First-principles data

Compound	Space group	System	experiment	Functional	Remark	Result
tetragonal ordered Hf₀.₅Zr₀.₅SiSe₄	I4̄m2, #119	-	-	GGA-PBE	-	volume 25.2 Å³ per atom
cubic TlSrWNbO₆	F4̄3m, #216	-	-	SevenNet-l3i5 (machine-learned potential)	-	elastic constant C11 97.81 GPa; elastic constant C12 177.2 GPa; elastic constant C44 43.13 GPa
orthorhombic AlW₆	Fmmm, #69	-	-	PET-OMAD-S (machine-learned potential)	-	volume 15.5 Å³ per atom
rhombohedral CoPt₂Al	R3m, #160	-	-	rSCAN	-	density of states within about 0.2 eV of the Fermi level 0.531 states/eV per atom; mean Fermi velocity 4.864 10⁵ m/s; spin polarisation near the Fermi level -7.76 %; largest spin moment on one atom 1.652 μB
calcite-type iron borate	-	-	-	GGA-PBE	doubtful	theoretical smallest direct gap 0.746 eV
rhombohedral ordered CaMg₀.₅Zn₁.₅O₃	R3, #146	-1% biaxial strain parallel to (0001)	-	SevenNet-0 (machine-learned potential)	-	energy relative to the unstrained cell 1.165 meV/atom; mean in-plane stress, positive in tension -1.354 GPa
cubic HoBi (holmium bismuthide)	Fm3̄m, #225	-	ordered moment = 10.3 μB (tetragonally distorted rock-salt, antiferromagnetic, single crystal, for Ho, single-crystal neutron diffraction refinement)	GGA-PBE	-	density of states within about 0.2 eV of the Fermi level 8.900 states/eV per atom; mean Fermi velocity 0.339 10⁵ m/s; spin polarisation near the Fermi level -96.10 %; largest spin moment on one atom 3.631 μB
triclinic SrGe₂O₅	P1̄, #2	-	-	rigid-ion Morse (force field)	doubtful	volume 12.4 Å³ per atom
tetragonal KBiTiO₄	P4/nmm, #129	-	-	GGA-PBEsol	-	formation energy -2.22 eV per atom
trigonal ordered In₀.₅Ga₀.₅N	P3m1, #156	-	In0.5Ga0.5N (alloy, wurtzite, P63mc): band gap = 1.75 eV (film, 295 K, optical absorption)	GW (G₀W₀@PBEsol)	-	theoretical smallest direct gap 0.739 eV
trigonal Mg₃CdZn₂O₆	P3m1, #156	-	-	PBE+D3(BJ)	-	theoretical band gap 0.63 eV
hexagonal Zr₆NiTe₂	P6̄2m, #189	-	-	GGA-PBEsol	-	volume 20.6 Å³ per atom
orthorhombic ordered In₀.₅Al₀.₅As₀.₅Sb₀.₅	Pmm2, #25	-	-	HSE	-	theoretical band gap 0.76 eV
FeSb	P63/mmc	spins alternating (10-10) planes	-	GGA-PBEsol	-	magnetic moment 0.00 μB per atom
GeTaVS6	-	sheet, on the lattice of SnTaVS6	-	LDA	-	mean distance to the nearest neighbour 2.376 Å; height between the outermost atoms 2.677 Å; mean distance from the Ge site to its 6 nearest neighbours 2.455 Å
cubic AgCu₂Sn	F4̄3m, #216	at a pressure of 8 GPa	-	PW91	-	density of states within about 0.2 eV of the Fermi level 0.213 states/eV per atom; mean Fermi velocity 12.39 10⁵ m/s
hexagonal Pd₃Co₃GeSi₂	P6̄, #174	ferromagnetically ordered	-	GGA-PBEsol	-	density of states within about 0.4 eV of the Fermi level 0.832 states/eV per atom; spin polarisation near the Fermi level -45.02 %; largest spin moment on one atom 0.645 μB
tetragonal In₂AlSb₃	I4̄m2, #119	-	-	GGA-PBEsol	-	volume 32.7 Å³ per atom
cubic YFeNi₄C₈	F4̄3m, #216	using the YFeNi₄O₈ cell parameters	-	PBE+rVV10L	-	density of states within about 0.4 eV of the Fermi level 0.461 states/eV per atom
cubic PbGe	F4̄3m, #216	using the SnGe cell parameters	-	r²SCAN	-	mean distance to the nearest neighbour 2.653 Å; mean distance from the Pb site to its 4 nearest neighbours 2.653 Å
NiClBr	-	ultrathin sheet	-	GGA-PBE	doubtful	electron affinity 4.95 eV
tetragonal Sn₂MgO₃	P4/nmm, #129	-2.25% equibiaxial strain in (001), other strain components zero	-	rev-vdW-DF2	-	energy relative to the unstrained cell 13.28 meV/atom; mean in-plane stress, positive in tension -5.293 GPa
orthorhombic WTiO₄	Cmmm, #65	-	-	GGA-PBEsol	-	density of states within about 0.2 eV of the Fermi level 0.584 states/eV per atom; shear modulus (Hill average) 112.7 GPa; Young's modulus (Hill average) 294.9 GPa
orthorhombic ordered Hf₀.₅Zr₀.₅O₂	Pmmn, #59	uniaxial strain ε = -1.6% along [100]	-	GGA-PBEsol	-	theoretical smallest direct gap 4.153 eV